Computed values

With PET-OMat-S (machine-learned potential), we obtain for the Y-Ag compound YAg (Cmcm, orthorhombic) a volume of 24.8 Å3/atom. As measured, YAg (Pm-3m) has a volume of 23.70 Å³/atom (diffraction). Calculations on silicon diselenide (Ibam, orthorhombic) (+1.5% strain applied along the [100] axis) with DFT (LDA) yield a hole effective mass (harmonic mean over directions) of 1.515 mₑ. With DFT-PBEsol, we obtain for Mn4N3 (I4/mmm) a volume of 8.8 Å3/atom. Calculations on Ta8BP3 (P422, tetragonal) with DFT-PBEsol yield a volume of 14.8 Å3/atom. Calculations on WTeO6 (P-3, trigonal) with DFT (r2SCAN) (remark: doubtful: two programs disagree under PBEsol) yield a hole effective mass (harmonic mean over directions) of 6.786 mₑ. Calculations on boron monosulfide (Fmm2, orthorhombic) with hybrid DFT (HSE06) yield a theoretical electronic band gap of 2.99 eV. As measured, BS (rhombohedral (r-BS), R-3m) has an optical gap of 3.1 eV (powder, absorption onset at 400 nm, p-type, UV-vis absorption). With LAK, we obtain for potassium barium bismuth oxide (KBa2BiO5) (Immm, orthorhombic) ((010) in-plane biaxial strain of -1.5%) a strain energy of 5.164 meV per atom and an average in-plane stress (tensile positive) of -2.584 GPa. With HSE06+D3, we obtain for C2H7ClN4O4Te (P-1, triclinic) a calculated density of 2.346 g/cc, a mean nearest-neighbour (NN) spacing of 1.209 Å, an a of 5.734 Å, a b lattice parameter of 8.293 Å, a lattice parameter c of 10.05 Å and an average Te-site bond length (first coordination sphere) of 2.071 Å. With PBEsol+DMFT, we obtain for Cs2NaNbOF5 (I4mm, tetragonal) (+1% strain along the [110] axis, no transverse cell relaxation) a largest lasting magnetic moment of any d shell in the paramagnetic regime of 0.977 μ_B and a max. instantaneous d moment of 1.473 μ_B. Calculations on LaRhNiSnSb (P4/nmm, tetragonal) ((100) in-plane biaxial strain of -3%) with BEEF-vdW yield an average DOS within approximately ±0.2 eV of the Fermi level of 0.707 states/eV per atom, a strain energy of 22.83 meV per atom and an average in-plane stress (tensile positive) of -5.942 GPa. With r2SCAN+rVV10, we obtain for Mo2Sn3S6Se4 (P3m1, trigonal) (same cell size and shape as V2Sn3S6Se4) a mean nearest-neighbour (NN) spacing of 2.552 Å and a mean Mo-site bond distance (CN = 6) of 2.536 Å. Calculations on rubidium titanium tungsten nitride (Rb2TiWN4) (I-4, tetragonal) with hybrid DFT (HSE06) (remark: doubtful: the cell is unstable against strain in DFT) yield a Hill-averaged shear modulus G_H of 14.37 GPa, an E_Hill of 39.77 GPa, a C11 of 117.4 GPa, a C12 of 14.23 GPa, a C13 of 41.07 GPa and a C33 of 87.13 GPa. With PET-OMat-S (machine-learned potential), we obtain for Ru2Co2Ag (I4mm) (on the lattice of Ru2Co2Cu) a C44 of 170.7 GPa, a polycrystalline Poisson's ratio ν (Hill average) of 0.320, a speed of sound (longitudinal, polycrystalline) of 6.386 km s⁻¹, a transverse sound velocity v_t of the polycrystalline aggregate of 3.285 km s⁻¹ and a Debye temperature Θ_D from the average sound velocity of 475.9 K. Calculations on Hf4ZrSe8Te2 (P3m1, trigonal) (under 6 GPa) with hybrid DFT (HSE06) yield a theoretical electronic band gap of 0.00 eV. With rev-vdW-DF2, we obtain for ZrSn4S4Se6 (P3m1, trigonal) an electron effective mass of 0.44 mₑ. With DFT-PBEsol, we obtain for NaCdI3 (R-3) (-2% biaxial strain in the (0001) plane) a theoretical electronic band gap of 2.30 eV.